Simulation summary

| compound | space group | system | theory | remark | result | expt. |
|---|---|---|---|---|---|---|
| SnPtS3Se | P3m1 | -2.4% isotropic strain within the (0001) plane | r2SCAN+rVV10 | - | energy relative to the unstrained cell 15.67 meV/atom; mean in-plane stress, positive in tension -4.909 GPa | - |
| GeBi2Se2Te2 | - | 2D sheet | r2SCAN meta-GGA | doubtful | ionization potential 4.82 eV | - |
| IrNiSi | F-43m | on the lattice of CoNiSi | DFT-LDA | doubtful | density of states at the Fermi level 0.578 states/eV per atom | - |
| MgSiAs2 | P3m1 | - | DFT (PBEsol) | without LO-TO splitting | highest zone-center phonon 423 cm-1 | - |
| Fe3CoPt3Ni5 | Pmmm | - | revPBE | - | density of states within about 0.4 eV of the Fermi level 0.866 states/eV per atom; spin polarisation near the Fermi level -51.63 %; largest spin moment on one atom 2.989 μB | - |
| NbBi | I41md | +0.8% biaxial strain in the (001) plane | DFT-LDA | - | lowest optical phonon at the zone centre (negative if imaginary) 86.16 cm⁻¹ | - |
| chalcopyrite CuGaSe2 | - | -0.8% isotropic strain within the (001) plane | SevenNet-0 (machine-learned potential) | - | volume 22.5 Å³/atom | unstrained CuGaSe2 (I-42d): volume = 21.76 Å³/atom (293 K, diffraction) |
| LiMnO2 | Fddd | -0.75% biaxial strain in the (001) plane | DFT (PBEsol) | doubtful | electron effective mass 1.72 m_e | - |
| bcc Sc | - | - | DFT (PBE) | - | volume 24.8 Å³/atom | Sc (P63/mmc): volume = 25.00 Å³/atom (diffraction) |
| BiSbSeTe2 | R3m | - | PBE+D3(BJ) | - | lowest optical phonon at the zone centre (negative if imaginary) 44.71 cm⁻¹ | - |
| InGaAlP3 | P3m1 | - | optB88-vdW | - | electron effective mass 0.11 m_e | - |
| BaNi2P2 | I4/mmm | -2% isotropic strain within the (001) plane | DFT (PBE) | - | lattice constant a 3.875 Å; lattice constant c 12.26 Å; density 5.715 g/cm³; mean distance to the nearest neighbour 2.466 Å; shortest distance from Ba to its first shell of neighbours 3.351 Å; longest distance from Ba to its first shell of neighbours 4.199 Å | unstrained BaNi2P2 (I4/mmm): a = 3.947, c = 11.82 Å |
| CoMnO3 | R-3 | +1.6% biaxial strain in the (0001) plane, other dimensions held | MACE-MPA-0 (machine-learned potential) | not the ground state | energy relative to the unstrained cell 6.199 meV/atom; mean in-plane stress, positive in tension 5.859 GPa | - |
| Li2CrFeO4 | I-4m2 | - | DFT (PBEsol) | - | magnetic moment 0.88 μB/atom | - |
| Li2VBiO6 | R3 | +1% isotropic strain within the (0001) plane | DFT (PBEsol) | - | strain normal to the (0001) plane -0.310 % | - |
| Co4NiAl5 | P4/m | -3.6% isotropic strain within the (001) plane | MEAM (force field) | - | volume 11.4 Å³/atom | - |
| VMoN2 | P3m1 | -1% isotropic strain within the (0001) plane | DFT (PBEsol) | - | density of states within about 0.2 eV of the Fermi level 0.390 states/eV per atom; energy relative to the unstrained cell 4.387 meV/atom; mean in-plane stress, positive in tension -7.610 GPa | - |
| Ga2TeSe | R3m | - | PBE+D3(BJ) | - | mean distance to the nearest neighbour 2.518 Å; lattice constant a 3.941 Å; mean distance from the Ga site to its 4 nearest neighbours 2.552 Å | - |
| Ta3SbO10 | P4mm | - | DFT (PBEsol) | - | hole mass (harmonic mean over directions) 1.538 m_e | - |
| FeVO4 | Cmmm | - | PET-OMat-S (machine-learned potential) | - | bulk modulus 169 GPa | FeVO4 (P2/c): bulk modulus = 174 GPa (high-pressure powder XRD) |
| VCrCl6 | - | sheet, +1% uniaxial strain in its plane, at right angles to a shortest lattice vector, other dimensions held | DFT (PBEsol) | doubtful: the cells may differ in a second way, such as a distortion that only some of them made, so their differences needn't come from the stated change | energy relative to the unstrained cell -0.829 meV/atom; uniaxial stress, positive in tension 0.154 N/m | - |
| A15 V3Si | Pm-3n | at 8 GPa | r2SCAN meta-GGA | - | computed band gap 0.00 eV | V3Si (Pm-3n) at ambient pressure: band gap = 0 eV (a metal, no gap) |
| GeTaNbO6 | P4_2nm | - | PET-OMat-S (machine-learned potential) | without LO-TO splitting | highest zone-center phonon 824 cm-1 | - |
| Ta3AlC2 | P63/mmc | -1.5% biaxial strain in the (0001) plane | DFT (PBE) | - | strain normal to the (0001) plane 0.965 % | - |